DFT results

r2SCAN gives VMoO5 in I4mm a volumetric mass density of 3.290 g/cm3, a mean nearest-neighbor separation of 1.809 Å, a lattice constant a of 5.073 Å, a unit-cell parameter c of 8.898 Å and a mean bond length between the V site and its 5 nearest neighbours of 1.815 Å.

PBEsol predicts that the indium gallium thallium antimonide In₂GaTlSb₄ in Pm has a volumetric mass density of 6.136 g/cm3, a mean nearest-neighbor separation of 2.746 Å, a lattice constant a of 6.456 Å, a lattice constant b of 4.555 Å, a unit-cell parameter c of 9.119 Å and a lattice angle β of the conventional cell of 90.01 deg.

r2SCAN predicts that the Pb-Sn compound PbSn in R3̄m (relaxed from the CuPt structure type) has a volumetric mass density of 9.200 g/cm3, a mean nearest-neighbor separation of 3.443 Å, a lattice constant a of 3.443 Å, a unit-cell parameter c of 17.19 Å and a d_min(Pb–any atom) of 3.443 Å.

r2SCAN predicts that the thorium indium hydride Th₂InH₄ in I4/mcm has a volumetric mass density of 9.746 g/cm3, a mean nearest-neighbor separation of 2.238 Å, a lattice constant a of 7.774 Å, a unit-cell parameter c of 6.574 Å and a mean bond length between the In site and its 18 nearest neighbours of 3.242 Å.

PBEsol predicts that Pb2TeS in R-3m has a volumetric mass density of 8.172 g/cm3, a mean nearest-neighbor separation of 3.028 Å, a lattice constant a of 4.356 Å, a unit-cell parameter c of 21.30 Å and a mean bond length between the Pb site and its 6 nearest neighbours of 3.082 Å.

PBEsol gives the strontium titanium ruthenium oxide Sr₂TiRuO₆ in P4/mmm a volumetric mass density of 5.899 g/cm3, a mean nearest-neighbor separation of 2.098 Å, a lattice constant a of 3.884 Å, a unit-cell parameter c of 7.841 Å and a mean bond length between the Sr site and its 12 nearest neighbours of 2.755 Å.

PBE predicts that high-temperature hexagonal CsCuCl3 in P63/mmc has a volumetric mass density of 3.566 g/cm3, a mean nearest-neighbor separation of 2.701 Å, a lattice constant a of 7.343 Å, a unit-cell parameter c of 6.038 Å and a mean bond length between the Cu site and its 6 nearest neighbours of 2.457 Å. In experiments on it, a = 7.212, c = 6.141 Å (α, single crystal, 430 K, X-ray diffraction).

PBEsol predicts that ZrHfCN in R3m has a volumetric mass density of 10.20 g/cm3, a mean nearest-neighbor separation of 2.281 Å, a lattice constant a of 3.241 Å, a unit-cell parameter c of 15.89 Å and a d_min(Zr–any atom) of 2.299 Å.

PBEsol gives MgZnHgTe3 in C222 a volumetric mass density of 5.859 g/cm3, a mean nearest-neighbor separation of 2.717 Å, a lattice constant a of 6.306 Å, a lattice constant b of 19.25 Å and a unit-cell parameter c of 6.287 Å.

r2SCAN predicts that the sodium yttrium silver bromide Na₂YAgBr₆ in Fm3̄m has a volumetric mass density of 3.501 g/cm3, a mean nearest-neighbor separation of 2.998 Å, a lattice constant a of 11.11 Å and a mean bond length between the Na site and its 12 nearest neighbours of 3.927 Å.

PBEsol predicts that Zr₃SiO₈ in P4̄3m has a volumetric mass density of 5.670 g/cm3, a mean nearest-neighbor separation of 1.904 Å, a lattice constant a of 5.011 Å and a mean bond length between the Si site and its 4 nearest neighbours of 1.683 Å.

PBE predicts that TaNBr in Cmmm has a volumetric mass density of 8.701 g/cm3, a mean nearest-neighbor separation of 2.248 Å, a lattice constant a of 6.763 Å, a lattice constant b of 9.748 Å, a unit-cell parameter c of 3.183 Å and a mean radius of the first coordination shell around the tantalum site of 2.069 Å.

r2SCAN predicts that the thallium calcium bromide TlCaBr₃ in Pm3̄m has a volumetric mass density of 4.486 g/cm3, a mean nearest-neighbor separation of 3.053 Å, a lattice constant a of 5.638 Å and a mean bond length between the Tl site and its 12 nearest neighbours of 3.987 Å.

PBE gives the lead titanium nitride PbTiN₂ in R3̄m a volumetric mass density of 8.886 g/cm3, a mean nearest-neighbor separation of 2.265 Å, a lattice constant a of 3.194 Å, a unit-cell parameter c of 17.97 Å and a mean bond length between the Pb site and its 6 nearest neighbours of 2.666 Å.

PBEsol gives the Ru-Co compound RuCo in R3̄m (remark: not the ground state) a volumetric mass density of 11.13 g/cm3, a mean nearest-neighbor separation of 2.548 Å, a lattice constant a of 2.582 Å, a unit-cell parameter c of 12.40 Å and a d_min(Ru–any atom) of 2.548 Å.

PBEsol gives Fe3Ni6GeSi2 in P-3m1 a volumetric mass density of 8.134 g/cm3, a mean nearest-neighbor separation of 2.389 Å, a lattice constant a of 3.962 Å, a unit-cell parameter c of 9.741 Å and a mean radius of the first coordination shell around the nickel site of 2.556 Å.

PBE+D3(BJ) predicts that ScB₅P₆ in Amm2 has a volumetric mass density of 2.538 g/cm3, a mean nearest-neighbor separation of 1.900 Å, a lattice constant a of 6.253 Å, a lattice constant b of 3.247 Å, a unit-cell parameter c of 18.36 Å and a mean bond length between the Sc site and its 3 nearest neighbours of 2.326 Å.

PBE predicts that the Sr-Mn-Pb compound SrMnPb₂ in I4/mmm (remark: not the ground state) has a volumetric mass density of 7.623 g/cm3, a mean nearest-neighbor separation of 3.102 Å, a lattice constant a of 4.654 Å, a unit-cell parameter c of 22.41 Å and a mean bond length between the Pb site and its 4 nearest neighbours of 3.049 Å.

PBEsol predicts that spinel GeFe₂O₄ (biaxially strained by -1.2% in the (110) plane) has a volumetric mass density of 5.736 g/cm3, a mean nearest-neighbor separation of 1.866 Å, a minimum first-shell coordination distance d_min of Ge of 1.781 Å, a maximum first-shell bond length around germanium of 1.782 Å and a strain along the (110) plane normal of 1.489 %. Measurements on unstrained GeFe2O4 (spinel, Fd-3m) find a density of 5.51 g/cm³ (X-ray density, natural brunogeierite).

PBEsol gives CoRuCu4 in P4/mmm a volumetric mass density of 8.360 g/cm3, a mean nearest-neighbor separation of 2.400 Å, a lattice constant a of 3.437 Å, a unit-cell parameter c of 6.966 Å and a mean bond length between the Cu site and its 9 nearest neighbours of 2.532 Å.

PBEsol predicts that rock salt TbAs has a volumetric mass density of 8.131 g/cm3, a mean nearest-neighbor separation of 2.880 Å, a lattice constant a of 5.759 Å and a mean bond length between the Tb site and its 6 nearest neighbours of 2.880 Å. In experiments on it, a = 5.82 Å (powder).

PBE+D3(BJ) gives Ga2Sb2Se3Te3 in Cm a volumetric mass density of 6.368 g/cm3, a mean nearest-neighbor separation of 2.792 Å, a lattice constant a of 6.915 Å, a lattice constant b of 4.007 Å, a unit-cell parameter c of 19.00 Å and a lattice angle β of the conventional cell of 96.61 deg.

PBE predicts that ordered Al₀.₂₅In₀.₇₅P₀.₂₅As₀.₇₅ in Amm2 has a volumetric mass density of 4.791 g/cm3, a mean nearest-neighbor separation of 2.536 Å, a lattice constant a of 4.249 Å, a lattice constant b of 8.504 Å, a unit-cell parameter c of 12.03 Å and a mean bond length between the Al site and its 4 nearest neighbours of 2.513 Å.

r2SCAN gives ordered Cd₀.₈₇₅Hg₀.₁₂₅Se in P3m1 a volumetric mass density of 5.788 g/cm3, a mean nearest-neighbor separation of 2.660 Å, a lattice constant a of 4.348 Å, a unit-cell parameter c of 28.37 Å and a mean bond length between the Hg site and its 4 nearest neighbours of 2.675 Å.

PBEsol predicts that half-Heusler BiNiY has a volumetric mass density of 9.078 g/cm3, a mean nearest-neighbor separation of 2.767 Å, a lattice constant a of 6.390 Å and a mean bond length between the Ni site and its 8 nearest neighbours of 2.767 Å. Measurements on BiNiY (F-43m) find a = 6.41 Å (half-Heusler (MgAgAs type), single crystal, X-ray diffraction).

rev-vdW-DF2 predicts that ScAl3B2N6 in P3m1 has a volumetric mass density of 3.327 g/cm3, a mean nearest-neighbor separation of 1.748 Å, a lattice constant a of 2.994 Å, a unit-cell parameter c of 14.89 Å and a mean bond length between the Sc site and its 3 nearest neighbours of 1.988 Å.

PBE predicts that the sodium molybdenum selenide Na₂MoSe₄ in P6̄2m has a volumetric mass density of 4.588 g/cm3, a mean nearest-neighbor separation of 2.664 Å, a lattice constant a of 12.94 Å, a unit-cell parameter c of 3.428 Å and a mean bond length between the Mo site and its 6 nearest neighbours of 2.531 Å.

PBEsol gives ordered Cd₀.₄Mg₀.₆Se₀.₆Te₀.₄ in R3m a volumetric mass density of 4.444 g/cm3, a mean nearest-neighbor separation of 2.644 Å, a lattice constant a of 4.374 Å, a unit-cell parameter c of 53.43 Å and a mean bond length between the Mg site and its 4 nearest neighbours of 2.657 Å.

PBE predicts that ordered Ge₀.₅Sn₂.₅N₄ in Pm has a volumetric mass density of 5.686 g/cm3, a mean nearest-neighbor separation of 1.998 Å, a lattice constant a of 8.701 Å, a lattice constant b of 3.409 Å, a unit-cell parameter c of 8.801 Å and a lattice angle β of the conventional cell of 119.5 deg.

PBEsol predicts that Ge₂SnTiO₆ in P4/mmm has a volumetric mass density of 5.586 g/cm3, a mean nearest-neighbor separation of 2.085 Å, a lattice constant a of 3.938 Å, a unit-cell parameter c of 7.816 Å and a mean bond length between the Ge site and its 12 nearest neighbours of 2.779 Å.

PBEsol gives the Lu-Re-Ni-Al compound LuReNiAl in F4̄3m (biaxially strained by +1.2% in the (001) plane) a volumetric mass density of 11.93 g/cm3, a mean nearest-neighbor separation of 2.724 Å, a minimum first-shell coordination distance d_min of Al of 2.724 Å, a maximum first-shell bond length around aluminum of 2.724 Å and a strain along the (001) plane normal of -1.457 %.

PBEsol gives Y3GaC in Pm-3m a volumetric mass density of 5.213 g/cm3, a mean nearest-neighbor separation of 2.602 Å, a lattice constant a of 4.806 Å and a mean bond length between the Y site and its 2 nearest neighbours of 2.403 Å.